Calculated properties

We ran r2SCAN+rVV10 on the (0001) surface plane of rhombohedral CsC6 (space group R-3m) and found that its work function is 2.24 eV.

When hexagonal Rb2CoSi3O9 (space group P63/m) is calculated with r²SCAN, the energy of formation is -2.40 eV per atom.

When the (111) surface plane of monoclinic Mg2NiH4 (space group C2/c) (slab: large) is calculated with the study of adsorption in HSE06+D4 (starting from r2SCAN's structures), the adsorption energy of CO by HSE06+D4 is -0.38 eV.

We ran HSEsol on triclinic Li6TlSn8Br24 (space group P-1) and found that its net moment is 0.00 μB per atom.

When the (120) surface of NaSc7V7O28(ClO4) (space group Fmm2) is calculated with r²SCAN, the surface energy is 0.68 J/m².

We ran r²SCAN on monoclinic La47ScNi15N (space group Cm) (remark: the magnetic order is undecided) and found that its largest atomic moment is 0.07 μB, its magnetisation is 0.01 T and its size of the spin polarisation at Fermi level is 3 %.

When LaAl2N3 (space group Cmc21) is calculated with r²SCAN, the net moment is 0.00 μB per atom.

We ran r²SCAN on orthorhombic YCuOBr2 (space group Cmme) and found that its density is 4.75 g/cm³ and its cohesive energy is 4.76 eV/atom.

When triclinic Sc17TaMo2TcO36 (space group P1) is calculated with r²SCAN, the energy of formation is -3.45 eV per atom.

When trigonal Li2SnO3 (space group P3112) is calculated with r²SCAN, the bulk modulus is 125 GPa.

We ran r²SCAN on CaCd(SO4)2 (space group I-4m2) and found that its volume is 12.2 Å³ per atom.

When trigonal B14As3P11 (space group P3m1) is calculated with r2SCAN+rVV10, the volume is 12.1 Å³ per atom.

When orthorhombic YZrRe2Os2 (space group Cmc21) is calculated with r²SCAN, the volume is 17.6 Å³ per atom.

When orthorhombic Cs2Pd3Se4 (space group Fmmm) is calculated with HSE, the calculated least direct gap is 2.14 eV and the calculated band gap with spin-orbit coupling is 1.82 eV.

When orthorhombic Li2Cu2SiTe3Se (space group Pnma) is calculated with r²SCAN, the density is 4.95 g/cm³ and the cohesive energy is 3.29 eV/atom.

When hexagonal ThCo5 (space group P6/mmm) is calculated with r²SCAN, the energy of formation is -0.04 eV per atom. Experiment gives ThCo5 (P6/mmm) a formation enthalpy of -102 kJ/mol, or -0.1762 eV/atom (high-temperature direct synthesis calorimetry).

We ran r²SCAN on tetragonal ZrW4Zn (space group P4/nmm) and found that its shear modulus is 93 GPa and its Young's modulus is 240 GPa.

When the (100) surface of GdAuO3 (space group Pbcm) is calculated with r²SCAN, the surface energy is 0.91 J/m².

When monoclinic LaV3O9 (space group P21/m) is calculated with r²SCAN, the depth of the self-trapped electron's level is 1.30 eV and the electron self-trapping energy is 0.49 eV.

We ran r2SCAN+rVV10 on δ-CaTeO3 and found that its bulk modulus is 30 GPa.

We ran GGA-PBEsol on monoclinic CaY6ThC10 (space group Pm) and found that its shear modulus is 50 GPa and its Young's modulus is 128 GPa.

We ran HSE on MnTi3O7 (space group P-1) and found that its calculated least direct gap is 2.60 eV.

We ran r²SCAN on the (210) surface plane of cubic RaHfO3 (space group Pm-3m) and found that its surface energy is 1.46 J/m².

We ran a learned potential, on a structure that the potential relaxed and DFT didn't on hexagonal RuIr3B2 (space group P63/mmc) and found that its volume by a learned potential, on a structure that it relaxed and DFT didn't is 11.51 Å³ per atom, its formation energy by a learned potential, on a structure that it relaxed and DFT didn't is -0.156 eV per atom and its energy above rivals by a learned potential, on a structure that it relaxed and DFT didn't is 36 meV per atom.

When the (001) surface plane of triclinic MgFe5O9 (space group P-1) (on: anion) is calculated with r2SCAN+U, the adsorption energy of H on an anion is -1.81 eV.

We ran the study of adsorption in HSE06 (starting from r2SCAN's structures) on the (100) surface plane of cubic Ti3NbC4 (space group Pm-3m) and found that its adsorption energy of H by HSE06 is -0.35 eV.

We ran HSE on orthorhombic HfSnO4 (space group Cmmm) and found that its energy of formation is -2.64 eV per atom.

We ran r²SCAN on the (110) surface plane of monoclinic Cu2HgSnSe2S2 (space group C2) and found that its surface energy is 0.40 J/m².

When ScInS2 (space group P63/mmc) is calculated with HSE, the calculated least direct gap is 2.21 eV and the calculated band gap with spin-orbit coupling is 0.90 eV.

We ran r²SCAN on orthorhombic Zn5O4F2 (space group Pnnm) and found that its density is 5.62 g/cm³, its energy above competing phases is 19 meV/atom and its cohesive energy is 3.74 eV/atom.

When rhombohedral Sr8Au2Se7 (space group R-3m) (no spin) is calculated with r2SCAN+rVV10, the energy of formation is -2.07 eV per atom.

We ran r²SCAN on the (0001) surface plane of hexagonal CoGa2Al6 (space group P-62m) (no spin) and found that its surface energy is 0.92 J/m².